intermetallic La$_6$Ru$_2$Ga [C2/m, monoclinic] by r2SCAN meta-GGA -> magnitude of the Ga quadrupole coupling constant 12.3 MHz, highest Ga NQR frequency 6.18 MHz
intermetallic Zr$_2$Ni$_4$Al$_3$ [Cmce, orthorhombic] by r2SCAN meta-GGA -> Zr 4d orbital occupancy per atom 3.0, E$_F$-referenced center of mass of the occupied Zr 4d partial DOS -2.33 eV, Ni 3d orbital occupancy per atom 8.9, E$_F$-referenced center of mass of the occupied Ni 3d partial DOS -2.25 eV, Al 3p orbital occupancy per atom 2.5, E$_F$-referenced center of mass of the occupied Al 3p partial DOS -3.37 eV
CrFe4Co10Ge5 [R-3m] by r2SCAN meta-GGA -> Cr 3d orbital occupancy per atom 5.2, E$_F$-referenced center of mass of the occupied Cr 3d partial DOS -2.07 eV, Fe 3d orbital occupancy per atom 6.6, E$_F$-referenced center of mass of the occupied Fe 3d partial DOS -3.77 eV, Co 3d orbital occupancy per atom 7.9, E$_F$-referenced center of mass of the occupied Co 3d partial DOS -2.59 eV
SrMgMn(PO$_4$)$_2$ [P-1, triclinic] by r2SCAN+U -> C11 160 GPa, C12 71.2 GPa, C13 54.1 GPa, C22 82.0 GPa, C23 71.3 GPa, C33 140 GPa
SrTi$_2$As$_2$O [P4/mmm, tetragonal] by r2SCAN meta-GGA -> average QTAIM charge of Sr 1.49 e, average QTAIM charge of Ti 1.54 e, average QTAIM charge of As -1.59 e, average QTAIM charge of O -1.39 e
intermetallic Y$_3$Ni [Pnma, orthorhombic] by r2SCAN meta-GGA -> ρ × λ (worst axis) 41.0 ×10⁻¹⁶ Ω m², transport spin polarization P$_t$ -12 %
intermetallic ZrNbAg [P4/nmm, tetragonal] by r2SCAN meta-GGA -> average interband ε₂ between 800 and 2500 nm 31
KBeSbSe$_3$ [P2$_1$/m, monoclinic] by r2SCAN+rVV10 -> mean Bader atomic volume of potassium 21.2 Å^3, mean Bader atomic volume of beryllium 2.5 Å^3, mean Bader atomic volume of antimony 23.4 Å^3, mean Bader atomic volume of selenium 36.4 Å^3
Ba$_5$AlAt$_5$ [C2/m, monoclinic] by r2SCAN+rVV10 -> Ba-5d N(E$_F$) per eV per Ba atom 0.22, Al-3p N(E$_F$) per eV per Al atom 0.71, At-6p N(E$_F$) per eV per At atom 0.011
thallium magnesium plutonium bromide TlMgPuBr$_6$ [P-31c, trigonal] by r2SCAN+rVV10 shifted to the HSE06 gap -> photon energy hν at the 1 per micron onset of direct absorption 3.69 eV, calculated onset energy in excess of the band gap E$_g$ 0.41 eV, photon energy hν at the 10 per micron onset of direct absorption 5.67 eV, coefficient of direct absorption for 589 nm light 0.00 per μm, η$_{max}$ of an ideal 0.5 μm thick solar cell (direct transitions only) 0.5 %
aluminum fluoride AlF$_3$ [Im-3, cubic] by r2SCAN meta-GGA -> pressure derivative of the band gap 121 meV/GPa, calculated band gap volume deformation potential -6.57 eV, calculated slope of the minimum direct gap vs. ln(V/V$_0$) -6.57 eV, bulk modulus of elasticity 54.4 GPa; vs experiment: AlF3 (R-3c): bulk modulus = 53.06 GPa (powder, 295 K, diamond-anvil X-ray diffraction)
intermetallic TaMnNi [Imma, orthorhombic] by r2SCAN meta-GGA -> magnitude of the Mn spin magnetic moment with spin-orbit coupling 2.83 μB
intermetallic Ca$_3$Pd$_7$Cu$_2$ [R-3m, rhombohedral] by r2SCAN meta-GGA -> Pd–Cu nearest-neighbor distance 2.56 Å, distance between nearest palladium atoms 2.68 Å, Ca–Pd nearest-neighbor distance 3.09 Å, Ca–Cu nearest-neighbor distance 3.11 Å
zirconium molybdenum antimonide ZrMoSb$_4$ [Cm, monoclinic] by r2SCAN meta-GGA -> formation energy from the elements -0.30 eV per atom
intermetallic VRhIrPt [Pmmm, orthorhombic] by r2SCAN meta-GGA -> Drude plasma frequency 5.72 eV, Fermi velocity v$_F$ (rms) 4.85 ×10⁵ m/s, figure of merit ρ$_{0λ}$ 7.94 ×10⁻¹⁶ Ω m², minimum plasma energy ħω_p 5.68 eV, ħω_p (max) 5.79 eV, ρλ product along the best axis 7.84 ×10⁻¹⁶ Ω m²
cesium barium cerium fluoride Cs$_2$BaCeF$_8$ [I-4m2, tetragonal] by r2SCAN + spin-orbit coupling -> SOC-induced valence-band spin splitting 17 meV, conduction band spin-splitting energy 2 meV
C$_{12}$H$_{12}$ClFN$_2$O$_3$ [P-1, triclinic] by r2SCAN+rVV10 -> C 2p orbital occupancy per atom 2.6, mean energy of the filled carbon 2p states measured from the valence band edge -5.39 eV, H 1s orbital occupancy per atom 0.7, mean energy of the filled hydrogen 1s states measured from the valence band edge -5.82 eV, O 2p orbital occupancy per atom 4.5, mean energy of the filled oxygen 2p states measured from the valence band edge -4.28 eV
cesium strontium gallium selenide CsSrGaSe$_3$ [Cmcm, orthorhombic] by r2SCAN+rVV10 -> splitting of the top two valence bands 0.00 eV
intermetallic Ni$_2$Pt$_3$Zn [P4/mmm, tetragonal] by r2SCAN meta-GGA -> ε″ (interband, 3 eV) 12, ε″ (interband, 5 eV) 5.8
Hf6InN [R-3] by r2SCAN meta-GGA -> DOS(E$_F$) 0.74 per eV per atom
scandium nickel indium silicide Sc$_4$Ni$_2$InSi$_4$ [C2/m, monoclinic] by r2SCAN meta-GGA -> Sc-3d N(E$_F$) per eV per Sc atom 0.41, Ni-3d N(E$_F$) per eV per Ni atom 0.39, In-5s N(E$_F$) per eV per In atom 0.016, In-5p N(E$_F$) per eV per In atom 0.10, Si-3p N(E$_F$) per eV per Si atom 0.17
barium calcium zinc germanide Ba$_2$CaZn$_3$Ge$_4$ [P-4m2, tetragonal] by r2SCAN meta-GGA -> formation energy from the elements -0.46 eV per atom
Gd2B4O9 [P-1] by r2SCAN meta-GGA -> net magnetization 0.00 μ_B/atom
lanthanum nickel copper antimonide La$_2$Ni$_3$CuSb$_4$ [P-4m2, tetragonal] by r2SCAN meta-GGA -> small-sphere absorption in water over the 400–700 nm range 16 μm²/μm³, small-sphere absorption in water over the 700–1350 nm range 6.8 μm²/μm³